{"compound": "Cs2As2O5", "space_group": "P1", "method": "HSE06", "calculated smallest direct band-gap energy Eg,dir [eV]": 5.43, "calculated SOC-corrected band gap [eV]": 5.28}
{"compound": "Cs4AcO4 (cesium actinium oxide)", "space_group": "C2/m, monoclinic", "method": "HSE06", "calculated smallest direct band-gap energy Eg,dir [eV]": 1.00}
{"compound": "C8H18Br4Si2", "space_group": "P-1", "method": "HSE06", "calculated smallest direct band-gap energy Eg,dir [eV]": 5.00, "calculated SOC-corrected band gap [eV]": 4.96}
{"compound": "Hf3N4", "space_group": "Pnma", "method": "HSE06", "calculated smallest direct band-gap energy Eg,dir [eV]": 1.93, "calculated SOC-corrected band gap [eV]": 1.92, "calculated Eg^dir (with SOC) [eV]": 1.92, "lab value": "Hf3N4 (cubic (c-Hf3N4), I-43d): band gap 1.8 eV; Hf3N4 (cubic Th3P4 type, I-43d): band gap 1.8 eV (nearly direct; spectroscopy combined with theory, soft X-ray spectroscopy)"}
{"compound": "La2USe5", "space_group": "Pnma", "method": "r²SCAN+rVV10", "calculated smallest direct band-gap energy Eg,dir [eV]": 0.38, "calculated SOC-corrected band gap [eV]": 0.15}
{"compound": "Li2TiOsO6 (lithium titanium osmium oxide)", "space_group": "R3, rhombohedral", "method": "HSE06", "calculated smallest direct band-gap energy Eg,dir [eV]": 1.05}
{"compound": "BaTm2Te4 (barium thulium telluride)", "space_group": "Pnma, orthorhombic", "method": "HSE06", "remark": "4f levels left out", "calculated smallest direct band-gap energy Eg,dir [eV]": 1.34, "calculated SOC-corrected band gap [eV]": 1.11, "calculated Eg^dir (with SOC) [eV]": 1.11}
{"compound": "Sr3Fe2MoO9 (strontium iron molybdenum oxide)", "space_group": "C2/m, monoclinic", "method": "HSE06", "calculated smallest direct band-gap energy Eg,dir [eV]": 2.32}
{"compound": "Cu2 Ge1 K2 S4", "space_group": "P2/c, monoclinic", "method": "r²SCAN", "calculated smallest direct band-gap energy Eg,dir [eV]": 1.76}
{"compound": "Cl1 F1 Li1", "space_group": "P-1, triclinic", "method": "HSE06", "calculated smallest direct band-gap energy Eg,dir [eV]": 4.77, "calculated SOC-corrected band gap [eV]": 4.72}
{"compound": "As2 K8 Po1", "space_group": "Immm, orthorhombic", "method": "r²SCAN+rVV10", "calculated smallest direct band-gap energy Eg,dir [eV]": 0.74, "calculated SOC-corrected band gap [eV]": 0.72}
{"compound": "Fe1 K1 P2 S7", "space_group": "C2, monoclinic", "method": "HSE06", "calculated smallest direct band-gap energy Eg,dir [eV]": 2.20}
{"compound": "CeTa4O12 (cerium tantalum oxide)", "space_group": "I4/mmm, tetragonal", "method": "HSE06", "calculated smallest direct band-gap energy Eg,dir [eV]": 2.86, "calculated SOC-corrected band gap [eV]": 2.56, "calculated Eg^dir (with SOC) [eV]": 2.71}
{"compound": "CsRb2YCl6 (cesium rubidium yttrium chloride)", "space_group": "P21/c, monoclinic", "method": "HSE06", "calculated smallest direct band-gap energy Eg,dir [eV]": 6.72, "calculated SOC-corrected band gap [eV]": 6.58}
{"compound": "Eu(NH3)2(BH4)2", "space_group": "Pbcn", "method": "HSE06", "calculated smallest direct band-gap energy Eg,dir [eV]": 3.43}
{"compound": "La2AuAlTe5", "space_group": "Cmc21", "method": "HSE06", "calculated smallest direct band-gap energy Eg,dir [eV]": 0.90, "calculated SOC-corrected band gap [eV]": 0.72, "calculated Eg^dir (with SOC) [eV]": 0.72}
{"compound": "intermetallic RbKZnSn", "space_group": "P21/m, monoclinic", "method": "HSE06", "calculated smallest direct band-gap energy Eg,dir [eV]": 0.90, "calculated SOC-corrected band gap [eV]": 0.71, "calculated Eg^dir (with SOC) [eV]": 0.91}
{"compound": "Ca3Te2S", "space_group": "P-3m1", "method": "HSE06", "calculated smallest direct band-gap energy Eg,dir [eV]": 3.23, "calculated SOC-corrected band gap [eV]": 1.87, "calculated Eg^dir (with SOC) [eV]": 2.97}
{"compound": "C6H10O5", "space_group": "P21, monoclinic", "method": "HSE06", "calculated smallest direct band-gap energy Eg,dir [eV]": 6.50, "calculated SOC-corrected band gap [eV]": 6.42}
{"compound": "As1 O4 Ta1", "space_group": "Pc, monoclinic", "method": "HSE06", "calculated smallest direct band-gap energy Eg,dir [eV]": 4.11, "calculated SOC-corrected band gap [eV]": 3.87, "calculated Eg^dir (with SOC) [eV]": 4.06}
{"compound": "Na8CeSi6O18", "space_group": "R-3m", "method": "HSE06", "calculated smallest direct band-gap energy Eg,dir [eV]": 3.95, "calculated SOC-corrected band gap [eV]": 3.87}
{"compound": "Li2GaVO4", "space_group": "P-1", "method": "HSE06", "calculated smallest direct band-gap energy Eg,dir [eV]": 3.03}
{"compound": "ordered W0.5Mo0.5S2", "space_group": "Cmm2, orthorhombic", "method": "GW (G₀W₀@r²SCAN)", "calculated smallest direct band-gap energy Eg,dir [eV]": 2.18, "quasiparticle weight at the valence band maximum": 0.75, "quasi-particle pole strength at the conduction band bottom": 0.76, "calculated SOC-corrected band gap [eV]": 1.46, "calculated Eg^dir (with SOC) [eV]": 2.01, "lab value": "W0.5Mo0.5S2 (alloy, P63/mmc): smallest direct gap 1.86 eV (300 K, A exciton transition energy, exciton binding not added); W0.5Mo0.5S2 (alloy, P63/mmc): band gap 1.4 eV (photoluminescence at ambient conditions)"}
{"compound": "K3NpO4 (potassium neptunium oxide)", "space_group": "P2/c, monoclinic", "method": "r²SCAN", "calculated smallest direct band-gap energy Eg,dir [eV]": 1.20, "calculated SOC-corrected band gap [eV]": 1.09}
{"compound": "CuNiSnO4 (copper nickel tin oxide)", "space_group": "Imma, orthorhombic", "method": "HSE06", "calculated smallest direct band-gap energy Eg,dir [eV]": 2.13, "calculated SOC-corrected band gap [eV]": 2.05}
{"compound": "Ra2Cu(OH)6", "space_group": "P21/c", "method": "HSE06", "calculated smallest direct band-gap energy Eg,dir [eV]": 4.81, "calculated SOC-corrected band gap [eV]": 4.15}
{"compound": "Hf1 La2 N2 Te2", "space_group": "I4/mmm, tetragonal", "method": "HSE06", "calculated smallest direct band-gap energy Eg,dir [eV]": 1.24, "calculated SOC-corrected band gap [eV]": 1.02, "calculated Eg^dir (with SOC) [eV]": 1.02}
{"compound": "Ca4 Cl5 P1", "space_group": "C2/m, monoclinic", "method": "HSE06", "calculated smallest direct band-gap energy Eg,dir [eV]": 2.81, "calculated SOC-corrected band gap [eV]": 2.78}
{"compound": "Tl3Sc2CrSe6 (thallium scandium chromium selenide)", "space_group": "C2/m, monoclinic", "method": "HSE06", "calculated smallest direct band-gap energy Eg,dir [eV]": 0.79, "calculated SOC-corrected band gap [eV]": 0.50}
{"compound": "Ca1 O6 Pb2 Te1", "space_group": "P21/c, monoclinic", "method": "HSE06", "calculated smallest direct band-gap energy Eg,dir [eV]": 4.35, "calculated SOC-corrected band gap [eV]": 4.00, "calculated Eg^dir (with SOC) [eV]": 4.00}
{"compound": "AcCoPaO5 (actinium cobalt protactinium oxide)", "space_group": "C2/c, monoclinic", "method": "r²SCAN+U", "calculated smallest direct band-gap energy Eg,dir [eV]": 2.84, "calculated SOC-corrected band gap [eV]": 2.75}
{"compound": "La3GaO6", "space_group": "Cmc21", "method": "HSE06", "calculated smallest direct band-gap energy Eg,dir [eV]": 5.62, "calculated SOC-corrected band gap [eV]": 5.47}